* ScAu6Zn intermetallic in P4/mmm: DFT-PBEsol volume 16.9 Å³ per atom
* Ge2 In3 O14 Sr3 Ta1 in P321: SevenNet-0+D3(BJ) (machine-learned potential) energy of formation -2.34 eV per atom
* Cd3 Mg2 Se3 Te2 in R3m, under 4 GPa pressure: DFT-PBEsol volume 22.2 Å³ per atom
* C8H18N2O4 in C2/m: PET-OMat-S+D3(BJ) (machine-learned potential) (remark: without LO-TO splitting) top optical phonon 3076 cm⁻¹
* iridium aluminum silicide (Ir3Al3Si) in R-3m: optB86b-vdW density of states within about 0.2 eV of the Fermi level 0.447 states/eV per atom
* Cl1 Ni1 O3 Sr2 in P4/nmm: r2SCAN+rVV10 energy of formation -2.42 eV per atom
* wurtzite InSb in P63mc, +2.4% uniaxial strain along [0001]: SCAN volume 35.2 Å³ per atom [measured: unstrained InSb (F-43m): volume = 33.98 Å³/atom (diffraction)]
* strontium copper zinc antimonide (Sr2CuZn2Sb3) in P6_3/mmc: PBEsol+D3(BJ) calculated band gap 0.00 eV
* Pd8Ag3 intermetallic in C2/m, in the Pd8Cu3 lattice: DFT-r2SCAN density of states within about 0.4 eV of the Fermi level 1.080 states/eV per atom
* Al1 Ba1 Ca1 O6 Ru1 in F-43m: DFT-r2SCAN (remark: not the ground state) largest spin moment on one atom 1.695 μB
* Ag4 C4 N4 S1 Te3 in Pm, biaxial ε_∥ = +1.5%, (001) plane: DFT-PBEsol lattice constant a 7.534 Å, lattice constant b 4.549 Å, lattice constant c 11.55 Å, density 3.991 g/cm³, mean distance to the nearest neighbour 1.613 Å, shortest distance from Ag to its first shell of neighbours 2.149 Å
* Nb3ZnIn2 intermetallic in P4/mmm, under 9 GPa pressure: TM calculated band gap 0.00 eV
* Cr1 O8 S1 Se1 in Cm: PBEsol+SOC largest spin moment on one atom 2.073 μB, largest orbital moment on one atom, in size 0.023 μB
* C1 F3 Ge1 I3 in C2/m: SevenNet-l3i5+D3(BJ) (machine-learned potential) energy of formation -1.07 eV per atom
* As1 Au2 Ca2 Sb1 in P3m1: MACE-MPA-0 (machine-learned potential) shear modulus (Hill average) 24.65 GPa, Young's modulus (Hill average) 63.51 GPa, elastic constant C11 118.5 GPa, elastic constant C12 65.42 GPa, elastic constant C13 30.33 GPa, elastic constant C33 42.97 GPa
* Sr3Ca3Zn2 intermetallic in Pmm2: PET-OMat-S (machine-learned potential) shear modulus (Hill average) 11.54 GPa, Young's modulus (Hill average) 28.42 GPa, energy relative to the Pmma order 0.904 meV/atom, Poisson's ratio (Hill average) 0.231, longitudinal speed of sound in a polycrystal 3.408 km/s, transverse speed of sound in a polycrystal 2.016 km/s